{"formula": "Ga5LaNi2", "sg": "Immm", "xc": "the RPA on formation and cohesion (on r2SCAN's orbitals)", "RPA formation energy [eV atom⁻¹]": -0.55}
{"formula": "trirutile magnesium antimonate", "xc": "DFT-r2SCAN", "density [g/cm³]": 5.98, "energy above the lowest-energy combination of other phases [meV atom⁻¹]": -140, "cohesive energy (E_coh) [eV atom⁻¹]": 4.57, "experiment": "density 5.7 g/cm³ (bystromite, natural mineral)"}
{"formula": "hafnium oxide (HfO2)", "sg": "Pca21", "case": "neutral hafnium vacancy (V_Hf)", "xc": "DFT-r2SCAN", "total magnetic moment change ΔM upon vacancy formation [μB]": 0.00}
{"formula": "F6SnTi", "sg": "Fm-3m", "xc": "PBE0", "magnetization M [μB/atom]": 0.0}
{"formula": "LaSm3", "sg": "P63/mmc", "case": "(20-21) surface", "xc": "DFT-r2SCAN", "E_vac − EF [eV]": 2.9}
{"formula": "GaS3Te2Y6", "sg": "C2/m", "case": "neutral gallium vacancy (V_Ga)", "xc": "r2SCAN+rVV10", "total magnetic moment change ΔM upon vacancy formation [μB]": 0.00}
{"formula": "Sb3Sc4", "sg": "I-43d", "xc": "DFT-r2SCAN", "shear modulus G [GPa]": 40, "modulus of elasticity [GPa]": 102}
{"formula": "CrNi5", "sg": "C2/m", "xc": "r2SCAN+rVV10", "mean atomic volume [Å3/atom]": 11}
{"formula": "Cu3Cd2O5", "sg": "Cmmm", "case": "(001) surface", "xc": "DFT-r2SCAN", "specific surface energy [J/m2]": 0.7}
{"formula": "(010)-oriented Cu2HgSSiTe3 surface", "sg": "Cm", "xc": "RPBE", "remark": "relaxed again to a volume 10% larger than its try's", "energy of hydrogen adsorption with the revised Perdew–Burke–Ernzerhof (RPBE) functional [eV]": 0.68}
{"formula": "Y3Ni2In3", "sg": "P-62m", "xc": "DFT-r2SCAN", "formation energy [eV atom⁻¹]": -0.5}
{"formula": "L10 MnPd", "xc": "DFT-r2SCAN", "K0 [GPa]": 143}
{"formula": "KMgBi", "sg": "P4/nmm", "xc": "DFT-HSE06", "calculated band gap Eg [eV]": 1.0, "experiment": "band gap 0.02 eV (single crystal, 5.2 K, scanning tunnelling spectroscopy)"}
{"formula": "double perovskite Ba2MoO6Zn", "xc": "DFT-HSE06", "formation energy [eV atom⁻¹]": -2.4}
{"formula": "CsNdS2", "sg": "P63/mmc", "xc": "DFT-HSE06", "remark": "4f levels left out", "calculated band gap Eg [eV]": 3.1}
{"formula": "Ce3Rh4", "sg": "R-3", "case": "(11-20) surface", "xc": "DFT-r2SCAN", "E_vac − EF [eV]": 3.5}
{"formula": "GeKNdS4", "sg": "P21", "xc": "DFT-r2SCAN", "formation energy [eV atom⁻¹]": -1.5}
{"formula": "InPdSb", "sg": "F-43m", "xc": "r2SCAN+rVV10", "mean atomic volume [Å3/atom]": 22}
{"formula": "Fe3Ni13", "sg": "P4/mmm", "xc": "DFT-r2SCAN", "net transport spin polarization along the majority-spin direction [%]": 76, "smallest principal plasma frequency [eV]": 5.98, "intraband plasma frequency maximised over crystal directions [eV]": 6.11, "ρ0λ [10⁻¹⁶ Ω m²]": 9.2, "ρλ figure of merit along the optimum axis [10⁻¹⁶ Ω m²]": 8.4, "resistivity × electron MFP, worst axis [10⁻¹⁶ Ω m²]": 11.3}
{"formula": "Zr32IrTe31", "sg": "Cm", "xc": "DFT-r2SCAN", "shear modulus G [GPa]": 46, "modulus of elasticity [GPa]": 118}
{"formula": "Ca2O4Pt", "sg": "Cmmm", "xc": "a hybrid's calculation of manganese's light (HSE06 ΔSCF on r2SCAN+U's structure, scaled to measurement)", "emission energy Eem of Mn²⁺ [eV]": 2.025}
{"formula": "tellurium trioxide (TeO3)", "sg": "R-3c", "case": "NSP calculation", "xc": "r2SCAN+U", "formation energy [eV atom⁻¹]": -1.0, "experiment": "TeO3 (R-3c): formation enthalpy -348 kJ/mol, or -0.902 eV/atom (298 K)"}
{"formula": "Er2O4Sr", "sg": "Pnma", "xc": "DFT-r2SCAN", "density [g/cm³]": 8.13, "energy above the lowest-energy combination of other phases [meV atom⁻¹]": -17}
{"formula": "Ba2O4Th", "sg": "Pbam", "xc": "DD-r2SCANH with spin-orbit coupling", "DD-r2SCANH minimum direct gap minus fundamental gap [eV]": 0.20}